compound, symmetry, system, theory, remark, volume [Å^3/atom], measured
Sr2BiSbO6, R-3, at 8 GPa, PET-MAD-S 1.6 (machine-learned potential), -, 14.0, -
C₁₁H₇N, P2₁, 1.5 GPa, r2SCAN+D3(BJ)-ATM, -, 9.0, "C11H7N (P21) at ambient pressure: volume = 10.20 Å³/atom (100 K, diffraction)"
C₄Si, R3m, uniaxial strain ε = -2.4% along [0001], MEAM (force field), -, 6.7, -
PbNiLuLi, F4̄3m, -, MACE-MPA-0+D3(BJ) (machine-learned potential), -, 16.6, -
IrNTe, P2₁/c, -, mBEEF, -, 15.2, -
Mg2PN3, Cmc21, -0.75% uniaxial strain along [001], N12, -, 10.4, unstrained Mg2PN3 (Cmc21): volume = 10.87 Å³/atom (diffraction)
Cu₅Ni, Cmmm, 5 GPa, DFT (PBEsol), -, 10.8, -
MnNiAl2, P4/mmm, -, MS0, -, 12.3, -
Mg3LiHg2, P4/mmm, -, PET-OMat-S (machine-learned potential), -, 20.8, -
VAg₃O₄, P4̄3m, -, AM05, -, 15.1, "VAg3O4 (C2/c): volume = 14.58 Å³/atom (100 K, diffraction)"
CuCAsS, R3m, -, hybrid DFT (HSE06), -, 21.5, -
NaIO₃, Pm3̄m, -, PBEsol+U, -, 13.9, NaIO3 (Pna21): volume = 14.94 Å³/atom (diffraction)
C₆H₁₀N₂O₄, Ibam, 3 GPa, CHGNet 0.3.0+D3(BJ) (machine-learned potential), -, 7.0, "C6H10N2O4 (Ibam) at ambient pressure: volume = 8.17 Å³/atom (293 K, diffraction)"
BaPb2Te3, P-3m1, -0.5% biaxial strain in the (0001) plane, AM05, -, 36.5, -
SnCa₆SiO₂, P4/mmm, ordered P4/mmm structure with 33% unlike-atom pairs, PET-OMat-S (machine-learned potential), -, 21.9, -
Ba2IrCrO6, Fm-3m, -, PBE+U, -, 13.2, -
IrMo, Pmma, -, DFT (PBEsol), -, 14.5, -
Zn₂TlKP₂, P3̄m1, -, SevenNet-l3i5 (machine-learned potential), -, 24.1, -
SrCa3Cu4, P3m1, -, DFT (r2SCAN), -, 27.6, -
MgK₂Cl₂Br₂, I4/mmm, -, PET-OMat-S (machine-learned potential), -, 30.1, -
Cs2Mg2Zn6As3P3, C2, C2 order with 67% unlike pairs, hybrid DFT (HSE06), -, 23.5, -
cubic TiSrO₃, Pm3̄m, -, SevenNet-l3i5 (machine-learned potential), -, 12.3, volume = 11.91 Å³/atom (diffraction)
Cr₅Ge, Cmmm, -, DFT (r2SCAN), -, 11.6, -
ordered Sc₂Te₀.₅Se₂.₅, C2, uniaxial strain ε = +2.4% along [100], DFT (PBEsol), -, 24.7, -
Cu₃AgCo, R3m, under biaxial strain of -3% in the (0001) plane, DFT (PBEsol), -, 11.9, -
CsCl-type RhFe, -, -, DFT (r2SCAN), -, 13.4, volume = 13.41 Å³/atom (diffraction)
Ta3N5, Cmcm, +3% uniaxial strain along [100], DFT (r2SCAN), -, 13.0, unstrained Ta3N5 (Cmcm): volume = 12.82 Å³/atom (diffraction)
V₂Si, I4/mmm, -, r2SCAN-L, -, 13.0, -
Pb₃Se₂Te, P31m, -, PET-OMAD-S (machine-learned potential), -, 37.1, -
CrAuPd6, P4/mmm, -, DFT (PBEsol), not the ground state, 14.6, -
wolframite-type WNiO₄, -, under biaxial strain of -2% in the (010) plane, DFT (PBEsol), -, 10.2, unstrained WNiO4 (P2/c): volume = 10.65 Å³/atom (diffraction)
In₇P₄As₃, R3m, ordered R3m structure with 43% unlike-atom pairs, SevenNet-l3i5 (machine-learned potential), -, 27.8, -